Simulation summary

DFT-PBE run on Bi8Ni4Ho3 (Pbam) finished: lattice constant a = 10.88 Å, length of lattice vector b = 16.60 Å, lattice parameter c = 4.026 Å
DFT (r2SCAN) run on ordered Sn0.5Si0.5O2 (F-43m) finished: theoretical energy gap = 3.79 eV
PBE0 run on PbBi2TiO6 (R3), +2% biaxial strain in the (0001) plane (remark: doubtful: the k-points may have missed a band edge, or a crossing of bands) finished: theoretical minimum direct band gap = 4.037 eV
DFT-PBE run on ordered BaZr0.5Ti0.5O3 (P4/mmm), -0.8% biaxial strain in the (110) plane finished: lattice constant a = 5.823 Å, lattice parameter c = 4.126 Å, mass density = 6.051 g/cm^3, average nearest-neighbour interatomic distance = 2.196 Å, minimum distance from Zr to its nearest neighbors = 2.063 Å, longest center-to-vertex distance in the Zr coordination polyhedron = 2.133 Å
PET-OMat-S (machine-learned potential) run on Al5Y2BN8 (P3m1), at 6 GPa finished: volume = 11.4 Å^3/atom
EAM (force field) run on Pt2Al (P63/mmc) (remark: doubtful: it relaxed to a cell whose proportions differ from the given one's by over 8%) finished: bulk modulus = 155 GPa
DFT-PBEsol run on AlCuCo6 (P4/mmm) finished: mass density = 8.509 g/cm^3, average nearest-neighbour interatomic distance = 2.461 Å, lattice constant a = 3.496 Å, lattice parameter c = 7.090 Å, average distance from the Co site to its 12 nearest neighbors = 2.484 Å
DFT-PBE run on ZnSiN2 (R-3m), -3% biaxial strain in the (0001) plane, other dimensions held finished: E(ε) − E(0) = 34.11 meV/atom, mean biaxial stress (tension positive) = -21.91 GPa
PBE+U run on TlFePO4 (C2/c) finished: volume = 16.2 Å^3/atom
DFT-PBEsol run on zinc-blende CdSe (F-43m) finished: mass density = 5.628 g/cm^3, average nearest-neighbour interatomic distance = 2.637 Å, lattice constant a = 6.090 Å, average distance from the Cd site to its 4 nearest neighbors = 2.637 Å [measured: density = 5.66 g/cm³ (zinc blende), a = 6.05 Å (cubic, 300 K)]
PET-OMat-S (machine-learned potential) run on P, sheet, -0.8% uniaxial strain along a shortest lattice vector finished: lowest q = 0 optical phonon frequency ν_opt (minus sign if imaginary) = 128.3 cm^-1
GFN1-xTB (tight binding) run on MoSSe (P-6m2), -2.4% uniaxial strain along [1-100] (remark: doubtful: it relaxed to a cell whose proportions differ from the given one's by over 8%; without LO-TO splitting) finished: highest phonon wavenumber at q = 0 (without LO–TO splitting) = 395 cm^-1 [measured: MoSSe (P3m1): highest zone-centre phonon = 442 cm⁻¹ (film, 1 layer, 10 K, Raman)]
DFT-PBE run on half-Heusler NiHoSb finished: theoretical energy gap = 0.00 eV [measured: band gap = 0.15 eV (thermal activation gap)]
PBE0 run on ordered Ba0.5Sr0.5ZrO3 (Pmm2) finished: theoretical minimum direct band gap = 5.867 eV
vdW-DF2 run on InYB2N4 (Cm) finished: theoretical minimum direct band gap = 0.762 eV
DFT (r2SCAN) run on La2RuAlO6 (P4/mmm) finished: N(E) within ~0.2 eV of E_F = 0.184 states/eV per atom, spin polarization P close to the Fermi level = -68.01 %, maximum local spin moment = 0.731 Bohr magnetons
PBE0@PBE run on cubic ZrCaO3, at 1.5 GPa finished: theoretical minimum direct band gap = 6.361 eV
DFT-PBE run on K2S (Fm-3m) finished: static dielectric constant κ = 6.4
DFT-PBE run on Ce2ZrO6 (Immm), +1.5% biaxial strain in the (100) plane finished: E(ε) − E(0) = 4.904 meV/atom, mean biaxial stress (tension positive) = 4.307 GPa
DFT-PBE run on PbFe2ZrO6 (R3) finished: mass density = 6.840 g/cm^3, average nearest-neighbour interatomic distance = 2.029 Å, lattice constant a = 5.456 Å, lattice parameter c = 14.30 Å, average distance from the Zr site to its 6 nearest neighbors = 2.133 Å
DFT (LDA) run on ZnO finished: average electron effective mass = 0.15 m_0 [measured: electron mass = 0.24 m_e (298 K)]
DFT-PBEsol run on ordered Ta0.5Nb0.5As0.5P0.5 (Imm2), +1% biaxial strain in the (100) plane finished: volume = 16.6 Å^3/atom
DFT (r2SCAN) run on ScRu (Pm-3m), on the lattice of ScPt finished: bulk modulus = 107 GPa
hybrid DFT (HSE06) run on Cs3BrI2 (P4/mmm), +1.5% biaxial strain in the (001) plane, other dimensions held finished: theoretical minimum direct band gap = 5.008 eV
DFT (r2SCAN) run on Cs2Te3 (Cmc21) finished: volume = 47.1 Å^3/atom
DFT-PBEsol run on Al3CuIrMo3 (P3m1), +1% biaxial strain in the (0001) plane finished: lattice constant a = 4.287 Å, lattice parameter c = 7.866 Å, mass density = 8.284 g/cm^3, average nearest-neighbour interatomic distance = 2.575 Å, minimum distance from Al to its nearest neighbors = 2.482 Å, longest center-to-vertex distance in the Al coordination polyhedron = 3.154 Å
rigid-ion Morse (force field) run on MgGeO3 (I4/mcm), at 7.5 GPa finished: volume = 9.5 Å^3/atom [measured: MgGeO3 (C2/c) at ambient pressure: volume = 10.88 Å³/atom (293 K, diffraction)]
PET-MAD-S 1.6 (machine-learned potential) run on SnPb2S2Se (Imm2) finished: volume = 27.0 Å^3/atom
MACE-MPA-0 (machine-learned potential) run on VF2 (P42/mnm) finished: lowest q = 0 optical phonon frequency ν_opt (minus sign if imaginary) = 67.53 cm^-1
PBE+D3(BJ) run on InS (P63/mmc), started as wurtzite finished: volume = 27.0 Å^3/atom [measured: InS (Pnnm): volume = 23.29 Å³/atom (diffraction)]
DFT-PBEsol run on Ga3V3N8 (Pm), +3% uniaxial strain along [001], other dimensions held finished: E(ε) − E(0) = 5.416 meV/atom, axial stress under uniaxial loading (tensile positive) = 5.228 GPa
DFT (r2SCAN) run on Hf2Sr2O5Te (I422), at 4 GPa finished: dilatation ΔV/V = -3.302 %